Calculated properties

A (010)-oriented surface of W<sub>4</sub>Mo<sub>4</sub>Cr intermetallic (space group Fmmm, No. 69) (14.0 Å slab) was studied in PBEsol, where its surface energy equals 3.56 J/m^2.
Within HISS, a (110)-oriented surface of rubidium potassium rhodium fluoride (Rb<sub>2</sub>KRhF<sub>6</sub>) (space group Fm-3m, No. 225) (6.3 Å slab) is found to have an ionization energy of 6.80 eV.
A neutral cesium vacancy (V<sub>Cs</sub>) in cesium sodium manganese hydride (Cs<sub>2</sub>NaMnH<sub>6</sub>) (space group P-3m1, No. 164) (pure-element reservoirs, 30-atom supercell) was studied in PET-OMat-S (machine-learned potential), where its formation energy E<sub>f</sub> equals 0.79 eV.
A (110)-oriented surface of ordered InP<sub>0.5</sub>As<sub>0.5</sub> (space group Pmn2<sub>1</sub>, No. 31) (8.2 Å slab) was studied in rev-vdW-DF2 (remark: doubtful: it includes the strain energy of another functional's geometry), where its surface energy equals 0.76 J/m^2.
Within HSE06, a (100)-oriented surface of magnesium cadmium zinc oxide (MgCdZn<sub>4</sub>O<sub>6</sub>) (space group C2/m, No. 12) (6.5 Å slab) is found to have a calculated minimum direct band gap of 2.205 eV.
MgFr<sub>2</sub>SeS (space group Ima2, No. 46) was studied in HSE06, where its mixing enthalpy with respect to Ibam Fr<sub>2</sub>MgS<sub>2</sub> and Ibam Fr<sub>2</sub>MgSe<sub>2</sub> equals 2.792 meV/atom.
Within rMS-RPBEl, Ga<sub>4</sub>PBi<sub>2</sub>Sb (space group P-42m, No. 111) is found to have an E<sub>form</sub> of -0.05 eV/atom.
A cobalt atom occupying a silicon lattice site (Co<sub>Si</sub>) in ringwoodite (dimagnesium silicate) (1 out of 8) was studied in r2SCAN+rVV10, where its total magnetization of the cell equals 5 μB and its maximum site-projected spin moment equals 3.132 μB.
An arsenic atom occupying a zinc lattice site (As<sub>Zn</sub>) in ZnAg<sub>2</sub>SiO<sub>4</sub> (space group Pc, No. 7) (1 out of 4) was studied in r2SCAN+SOC (remark: doubtful: it includes the strain energy of another functional's geometry), where its substitution energy equals 2.92 eV.
Within PBE0, calcium cobalt phosphide (CaCo<sub>2</sub>P<sub>2</sub>) (space group P3<sub>2</sub>21, No. 154) is found to have a calculated maximum bandgap in the neighbourhood of the Fermi energy of 1.363 eV and a calculated gap between the highest occupied and lowest unoccupied levels of 1.363 eV.
A (0001)-oriented surface of Ba<sub>3</sub>Sr<sub>3</sub>Ca intermetallic (space group P6<sub>3</sub>/m, No. 176) (13.7 Å slab) was studied in HSE06, where its WF equals 2.55 eV.
CoIrPd<sub>6</sub>Zn<sub>8</sub> intermetallic (space group I4/mmm, No. 139) was studied in PBEsol, where its DOS within ~0.4 eV of E<sub>F</sub> equals 0.396 states/eV per atom.
Within PBEsol, CaCrF5 (space group C2/c) is found to have a volume per atom of 14.0 A^3/atom. Experimentally, it has a volume of 14.11 Å³/atom (diffraction).
Within HSE06, barium chromium nitride (Ba<sub>3</sub>CrN<sub>3</sub>) (space group P6<sub>3</sub>/m, No. 176) is found to have a calculated bandgap energy of 0.00 eV.
A (100) film of MgHfBi (about 11 Å thick ({110} on the underlying tetragonal axes), with Cd for the outermost Mg) was studied in HISS, where its DOS within ~0.2 eV of E<sub>F</sub> equals 0.306 states/eV per atom.
Ga substituting for Fe (site 1 of 2) in Cs7Fe4F15 (space group P21/c) (1 in 8) was studied in r2SCAN, where its substitution energy equals 0.55 eV.